Simulation summary

Formula & Symmetry & Case & Theory & Remark & Theoretical energy band gap [eV] & observed \\
\hline
Zn$_{2}$PdMo & P4/mmm & keeping the NbPdZn$_{2}$ lattice & DFT (r2SCAN) & - & 0.00 & - \\
Ti$_{2}$Sc$_{2}$O$_{7}$ & C2/m & - & hybrid DFT (HSE06) & - & 5.39 & - \\
ordered CdSe$_{0.6}$Te$_{0.4}$ & C2/m & - & HISS+SOC & - & 0.00 & CdSe0.6Te0.4 (hexagonal, P63mc): band gap = 1.55 eV (film, optical absorption) \\
RuPSe & P2$_{1}$/c & keeping the RuAsSe lattice & PBE0 & - & 1.46 & - \\
PbMg$_{2}$S$_{3}$ & P$\bar{3}$m1 & - & hybrid DFT (HSE06) & - & 1.85 & - \\
In$_{2}$Pd$_{4}$Mg$_{3}$ & P$\bar{3}$m1 & keeping the Mg$_{3}$Pd$_{4}$Al$_{2}$ lattice & DFT-PBEsol & - & 0.00 & - \\
InPd$_{6}$V & P4/mmm & - & DFT (r2SCAN) & - & 0.00 & - \\
In5GaP2Sb4 & Cm & - & DFT (r2SCAN) & - & 0.00 & - \\
RbNaCdS2 & I-4m2 & - & TPSS & - & 1.73 & - \\
ordered Cd$_{0.2}$Mg$_{0.8}$O & I$\bar{4}$m2 & sheared by +6.75% between the [001] and [100] axes & DFT-PBEsol & - & 1.79 & - \\
tetragonal AgCuAl$_{2}$Te$_{4}$ & I$\bar{4}$2m, #121 & - & DD-RSH-CAM & - & 1.48 & - \\
Zn$_{2}$HgCdSe$_{4}$ & P3m1 & sheared by +2.25% between the [11$\bar{2}$0] and [1$\bar{1}$00] axes & DFT-PBEsol & doubtful: the gap is so narrow that the bands may be crossed or inverted & 0.06 & - \\
Bi$_{2}$TeO$_{6}$ & Ccce & - & PBEsol+D3(BJ) & - & 1.46 & - \\
Pb$_{6}$Se$_{5}$Te & C2/m & - & hybrid DFT (HSE06) & - & 0.84 & - \\
Mg2LaZn2 & I4/mmm & -1% biaxial strain in the (110) plane & hybrid DFT (HSE06) & - & 0.00 & - \\
Al$_{2}$ZnNiSr & I4mm & - & hybrid DFT (HSE06) & - & 0.00 & - \\
NbLiSeO$_{6}$ & R3 & - & DD-RSH-CAM & - & 3.97 & - \\
BiTaNa$_{2}$O$_{6}$ & R3 & biaxial ε$_{∥}$ = -0.8%, (10$\bar{1}$0) plane & DD-r2SCANH & - & 3.37 & - \\
AuCrZr$_{2}$ & Fm$\bar{3}$m & keeping the Zr$_{2}$MoAu lattice & hybrid DFT (HSE06) & - & 0.00 & - \\
AlTiAu$_{2}$ & P4/mmm & - & hybrid DFT (HSE06) & - & 0.00 & - \\
SnCuHf & F$\bar{4}$3m & - & hybrid DFT (HSE06) & - & 0.00 & - \\
SnBaN$_{2}$ & I$\bar{4}$2d & - & DFT (r2SCAN) & - & 1.92 & - \\
PbZrSr$_{2}$O$_{6}$ & R3 & - & DFT (r2SCAN) & doubtful & 2.95 & - \\
ZnSrAsI & R$\bar{3}$m & - & DFT (LDA) & - & 0.27 & - \\
dimagnesium silicate (Mg$_{2}$SiO$_{4}$) & Fd$\bar{3}$m & - & SCAN & - & 6.00 & Mg2SiO4 (Pnma): optical gap = 8.4 eV (optical absorption and reflectivity) \\
AlZn$_{2}$NaS$_{4}$ & I$\bar{4}$2m & - & DFT-PBEsol & - & 2.37 & - \\
AgHf$_{2}$ & I4/mmm & - & LAK & - & 0.00 & - \\
manganese metagermanate ilmenite & - & - & BLYP & - & 1.29 & - \\
Sr$_{2}$Li$_{2}$BrCl$_{5}$ & P1 & keeping the Li$_{2}$Ca$_{2}$BrCl$_{5}$ lattice & DFT (r2SCAN) & - & 5.81 & - \\
Sn$_{2}$K$_{2}$Se$_{5}$S & P1 & - & DFT (r2SCAN) & - & 1.34 & - \\
InGa2PSb2 & P3m1 & at 6 GPa & hybrid DFT (HSE06) & - & 0.00 & - \\
F6RhY & R-3 & - & r2SCAN-L & doubtful: it relaxed to a cell whose proportions differ from the given one's by over 8% & 2.21 & - \\